First-principles data

delafossite AgInO2 (R-3m), -3% biaxial strain in the (11-20) plane / GLLB-SC / directionally averaged hole effective mass (harmonic mean) 0.923 mₑ
LuBiO3 (R3c) / PBEsol / bulk elastic modulus 93 GPa
Co2NiAgAl4 (Pmm2) / optB88-vdW (remark: doubtful: it includes the strain energy of another functional's geometry) / formation energy -0.41 eV per atom
chalcopyrite BeGeN$_{2}$ / PBEsol / bulk elastic modulus 203 GPa
Ta$_{2}$SnKO$_{6}$ (Fm$\bar{3}$m) / r2SCAN / bulk elastic modulus 209 GPa
Ag$_{2}$Cs$_{3}$Cl$_{3}$IBr (I$\bar{4}$m2) / SCAN+rVV10 (remark: doubtful: it includes the strain energy of another functional's geometry) / formation energy -1.51 eV per atom
HgPbSe$_{2}$ (I$\bar{4}$2d) / HSE06 / calculated min. direct gap 1.982 eV / directionally averaged hole effective mass (harmonic mean) 0.845 mₑ
HfPbSe$_{3}$ (Amm2) / PBEsol / formation energy -0.80 eV per atom
Mn$_{3}$Mo (Cmcm) / MACE-MPA-0 (machine-learned potential) / formation energy 0.06 eV per atom
Ni$_{5}$Pt$_{6}$Si (Cmmm) / PBEsol / average volume per atom 12.9 A^3/atom
AgSc$_{5}$S$_{8}$ (F$\bar{4}$3m), +0.5% (111) biaxial strain / PBEsol / strain energy per atom 0.322 meV atom⁻¹ / avg. in-plane stress (+ = tension) 0.550 GPa
Pb$_{5}$SSe$_{2}$Te$_{2}$ (R$\bar{3}$m), ordering with R$\bar{3}$m symmetry, 29% of pairs unlike / GFN1-xTB (tight binding) / average volume per atom 26.9 A^3/atom
PdTiGe (Pnma), +1% strain applied along the [001] axis / LDA (remark: doubtful: the average over energy may be far from the value at the Fermi level itself, and can even change the other way) / DOS within ~0.4 eV of E$_{F}$ 0.503 states/eV per atom
Ca2TeF2 (P-3m1), -0.5% biaxial strain in the (11-20) plane / PBEsol / average volume per atom 20.2 A^3/atom
WSb4 (C2/c) / r2SCAN / density 8.262 g/cc / mean nearest-neighbour (NN) spacing 2.702 Å / unit-cell parameter a 6.466 Å / b-axis length 13.04 Å / cell length c 6.810 Å / cell angle beta (conventional cell) 110.0 °
NiAg$_{2}$ (P$\bar{3}$m1) / r2SCAN / DOS within ~0.2 eV of E$_{F}$ 0.658 states/eV per atom / avg. Fermi velocity v$_{F}$ 4.626 10⁵ m/s
YI$_{3}$, two-dimensional (2D) nanosheet / HSE06 / calculated min. direct gap 2.910 eV / directionally averaged hole effective mass (harmonic mean) 0.642 mₑ
Cs$_{3}$SO$_{4}$H (P$\bar{4}$3m) / HSE06+BSE / n at 589 nm including e–h interaction 1.771
IrTa2Ge2 (C2/m) / PBEsol / average volume per atom 16.1 A^3/atom
LaCoGe (P4/nmm), spins ferromagnetic / HISS / calculated band gap 0.00 eV
Sn$_{2}$Mn$_{2}$Sm (I4/mmm) / HSE06 / magnetic moment 1.21 Bohr magnetons per atom
CuPd$_{3}$Pt$_{2}$ (P4/mmm) / HSE06 / DOS within ~0.2 eV of E$_{F}$ 0.913 states/eV per atom
WMoN2 (P-6m2), on the lattice of NbMoN2 / HSE06 / DOS within ~0.2 eV of E$_{F}$ 0.440 states/eV per atom / avg. Fermi velocity v$_{F}$ 7.326 10⁵ m/s
Cu$_{2}$SO$_{3}$ (P2$_{1}$/c) / r2SCAN / density 5.025 g/cc / mean nearest-neighbour (NN) spacing 1.709 Å / unit-cell parameter a 4.241 Å / b-axis length 7.281 Å / cell length c 9.475 Å / cell angle beta (conventional cell) 110.6 °
Ag$_{2}$KCs$_{3}$As$_{2}$ (Pm) / r2SCAN / average volume per atom 35.4 A^3/atom
SnNiLa$_{2}$ (Pnma) / SevenNet-0 (machine-learned potential) (remark: doubtful: it relaxed to a cell whose proportions differ from the given one's by over 8%) / formation energy -0.62 eV per atom
VScMg$_{2}$O$_{6}$ (R3) / GW (G0W0 from HSE06) / calculated min. direct gap 4.678 eV
MgGe$_{2}$ (R$\bar{3}$m) / PBEsol / elastic stiffness coefficient c$_{13}$ 36.73 GPa / elastic stiffness coefficient c$_{33}$ 87.30 GPa / elastic stiffness coefficient c$_{44}$ 23.67 GPa / Poisson's ratio ν$_{H}$ in the Hill approximation 0.282 / polycrystalline longitudinal elastic wave velocity v$_{l}$ 4.553 km s⁻¹ / transverse sound velocity v$_{t}$ of the polycrystalline aggregate 2.509 km s⁻¹
FeTa$_{6}$P$_{2}$ (P$\bar{6}$2m) / TM / average volume per atom 15.5 A^3/atom
HfOS (P2$_{1}$3), +1.5% strain applied along the [001] axis / r2SCAN / strain energy per atom 1.740 meV atom⁻¹ / axial stress under uniaxial loading (tensile positive) 2.435 GPa
Co2B (I4/mcm), at 5 GPa / r2SCAN / average volume per atom 8.4 A^3/atom [experiment: Co2B (I4/mcm) at ambient pressure: volume = 8.85 Å³/atom (diffraction)]
Mg$_{4}$Hg$_{3}$CdS$_{2}$Se$_{6}$ (Cm), -2% strain applied along the [010] axis / HSE06 / unit-cell parameter a 28.63 Å / b-axis length 4.168 Å / cell length c 7.430 Å / density 5.232 g/cc / mean nearest-neighbour (NN) spacing 2.559 Å / shortest S–X distance (X in the first shell) 2.451 Å